First-principles data

r²SCAN gives Ba2Sr2Pt2AuZn in P-6m2, hexagonal (2 + 2 superlattice) a theoretical density of 6.204 g cm⁻³, an avg. NN distance r_NN of 2.980 Å, a lattice constant a of 4.602 Å, a c of 16.09 Å, an average nearest-neighbor distance around Ba (CN = 6) of 3.341 Å and an average nearest-neighbor distance around Sr (CN = 6) of 3.266 Å.
HSE12s predicts that VMoNi4 in Pmmm, orthorhombic (1 + 1 superlattice) has an average DOS within approximately ±0.4 eV of the Fermi level of 0.518 states/eV per atom.
HSE gives L12 Ag3In an average DOS within approximately ±0.4 eV of the Fermi level of 0.249 states/eV per atom.
GGA-PBEsol predicts that NiZr in P2_1/m, monoclinic has a volume per atom of 16 Å³/atom. Experimentally, NiZr (Cmcm) has a volume of 16.65 Å³/atom (diffraction).